DFT results

NbSiC2 (space group P3m1) | PET-OMat-S (machine-learned potential) | bulk modulus B_0: 187 GPa
Ti3V3Al2C4 (space group P3m1) | PBE | formation energy from the elements: -0.7 eV atom⁻¹
HfVN2 (space group P4/mmm), antiferromagnetic order between adjacent (100) planes | PBEsol (remark: doubtful) | largest single-site spin moment (m_max): 1.341 Bohr magnetons
La2ScFeO6 (space group P4/mmm) | PBEsol | average volume per atom: 12 A^3/atom
ordered AlP0.25Sb0.5As0.25 (space group Pm) | PBEsol (remark: without LO-TO splitting) | highest optical phonon frequency at Γ: 404 cm-1
ScGaSb2 (space group R-3m) | PET-MAD-S 1.6 (machine-learned potential) | VRH shear modulus G: 25.21 GPa | modulus of elasticity (Hill average): 66.79 GPa | elastic stiffness constant C11: 88.84 GPa | elastic stiffness constant C12: 43.94 GPa | elastic stiffness constant C13: 52.10 GPa | elastic stiffness constant C33: 99.48 GPa
Ce2Sb (space group I4/mmm) | MACE-MPA-0 (machine-learned potential) | formation energy from the elements: -0.7 eV atom⁻¹
In2Al2PAs3 (space group Pmm2) | PBEsol | average volume per atom: 25 A^3/atom
TiSiC2 (space group P63mc), +1.6% uniaxial strain along [0001] | PBE | theoretical energy gap: 1.0 eV
MoO2Se (space group P4/mmm), external pressure of 5 GPa | PBE (remark: doubtful) | average DOS within approximately ±0.2 eV of the Fermi level: 0.168 states/eV per atom | ⟨v_F⟩: 4.772 10⁵ m/s
PbSnSSe (space group R3m), +6.75% shear strain between [1-100] and [0001] | HSE06 | theoretical E_g (direct): 0.416 eV
FePt2Ni (space group P4/mmm) | PBE (remark: doubtful) | average DOS within approximately ±0.2 eV of the Fermi level: 0.862 states/eV per atom | ⟨v_F⟩: 3.213 10⁵ m/s
Cs4WTeO6 (space group P3) | LDA | average volume per atom: 25 A^3/atom
berthierite (FeSb2S4) (space group Pnma) | LDA | average volume per atom: 19 A^3/atom [expt.: volume 21.65 Å³/atom (diffraction)]
In2O3 (space group Fdd2) | PBEsol | average volume per atom: 12 A^3/atom [expt.: In2O3 (R-3c): volume 12.61 Å³/atom (diffraction)]
beta-Si3N4, uniaxial [1-100] strain of +3.6% | PBEsol | average volume per atom: 11 A^3/atom [expt.: unstrained Si3N4 (P63/m): volume 10.39 Å³/atom (150 K, diffraction)]
ZrCr3N4 (space group Cmmm) | PET-OMat-S (machine-learned potential) (remark: not the ground state) | bulk modulus B_0: 209 GPa
GaS (space group Fm-3m) | PBE+D4 | average volume per atom: 18 A^3/atom [expt.: GaS (P63/mmc): volume 21.57 Å³/atom (diffraction)]
TaSbCl (space group P3m1) | PBE+D3(BJ) (remark: doubtful) | average DOS within approximately ±0.2 eV of the Fermi level: 0.414 states/eV per atom
ordered Zr0.25Ti0.75O2 (space group Cm), +3% (010) biaxial strain | rigid-ion Morse (force field) | energy difference ΔE with respect to the unstrained lattice: 21.34 meV atom⁻¹ | average of the two in-plane principal stresses (tension taken as positive): 8.527 GPa
Cu3FeSb2 (space group P4mm) | MACE-MPA-0 (machine-learned potential) | formation energy from the elements: 0.1 eV atom⁻¹
PbSrZr2O6 (space group Amm2) | vdW-DF2 (remark: doubtful: it includes the strain energy of another functional's geometry) | formation energy from the elements: -3.2 eV atom⁻¹
InLiO (space group P4/mmm) | r²SCAN | formation energy from the elements: -1.3 eV atom⁻¹
Ta2NbC3 (space group I4/mmm) | PBEsol | lowest zone-centre optic mode frequency (negative when imaginary): 135.9 cm-1
ordered InP0.5As0.25Sb0.25 (space group P-4m2), external pressure of 4 GPa | GFN1-xTB (tight binding) (remark: without LO-TO splitting) | highest optical phonon frequency at Γ: 365 cm-1
PbSn4S5 (space group I4/mmm) | PBEsol | VRH shear modulus G: 31.81 GPa | modulus of elasticity (Hill average): 81.35 GPa | elastic stiffness constant C11: 103.9 GPa | elastic stiffness constant C12: 65.12 GPa | elastic stiffness constant C13: 15.44 GPa | elastic stiffness constant C33: 151.3 GPa
Ca2VOsO6 (space group P2_1/c) | PBE+U | largest single-site spin moment (m_max): 1.850 Bohr magnetons
CrNiSe2 (space group P-3m1), uniaxial [1-100] strain of +1.6% | PBEsol | average DOS within approximately ±0.2 eV of the Fermi level: 0.646 states/eV per atom | spin polarization near E_F: 53.41 % | largest single-site spin moment (m_max): 2.602 Bohr magnetons | energy difference ΔE with respect to the unstrained lattice: 1.246 meV atom⁻¹ | uniaxial stress (tension positive): 1.489 GPa
ordered Mg0.5Zn0.5GeO3 (space group Pmc2_1) | rigid-ion Morse (force field) | lowest zone-centre optic mode frequency (negative when imaginary): 100.8 cm-1
BaGeO3 (space group P6_3/mmc) | LDA | theoretical energy gap: 3.6 eV
Sr2ZrTiO6 (space group Fm-3m) | PBEsol | unit-cell edge length a: 8.016 Å | ρ: 5.292 g cm⁻³ | mean nearest-neighbor separation: 2.135 Å
ordered SnSSe0.5Te0.5 (space group P3m1) | r2SCAN+rVV10 | average volume per atom: 25 A^3/atom